zinc-blende cadmium sulphide (F-43m, cubic) / DFT-PBE / atomic volume 25.9 Å^3/atom [experimental value: volume 24.81 Å³/atom (diffraction)]
orthorhombic copper germanium selenide, +1% isotropic strain within the (001) plane / DFT (LDA) / atomic volume 21.2 Å^3/atom [experimental value: unstrained Cu2GeSe3 (Cc): volume 21.48 Å³/atom (293 K, diffraction)]
rhombohedral In-Sn compound In5Sn (R32, rhombohedral) / DFT-PBEsol / atomic volume 25.8 Å^3/atom
rhombohedral KBiS2 (potassium bismuth sulfide) (R-3m, rhombohedral) / MACE-MPA-0+D3(BJ) (machine-learned potential) / atomic volume 26.6 Å^3/atom [experimental value: volume 27.18 Å³/atom (293 K, diffraction)]
orthorhombic SrNi2P4 (strontium nickel phosphide) (Fddd, orthorhombic) / DFT-PBE / atomic volume 17.0 Å^3/atom
antiperovskite Fe2Ni2N (P4/mmm, tetragonal) / DFT-PBE / atomic volume 10.7 Å^3/atom
tetragonal AuInSe2 (gold indium selenide) (I4/mcm, tetragonal) / DFT-PBE / atomic volume 23.8 Å^3/atom
cubic SrTiO3 (Pm-3m), -0.8% biaxial strain in the (001) plane / DFT-PBE / atomic volume 12.1 Å^3/atom [experimental value: unstrained SrTiO3 (Pm-3m): volume 11.91 Å³/atom (diffraction)]
CuAlAsCl (R3m), -1.2% biaxial strain in the (0001) plane / vdW-DF-cx / atomic volume 21.6 Å^3/atom
CdZn3S4 (P3m1), +1.5% biaxial strain in the (0001) plane / PET-OMat-S+D3(BJ) (machine-learned potential) / atomic volume 21.2 Å^3/atom
monoclinic HfZr6TiN8 (hafnium zirconium titanium nitride) (P2/m, monoclinic), [010] axis strained uniaxially by -3% / DFT-PBEsol / atomic volume 11.3 Å^3/atom
orthorhombic zinc silicon nitride (Pna21, orthorhombic), -0.5% isotropic strain within the (001) plane / PBE+D3(BJ)+U / atomic volume 9.9 Å^3/atom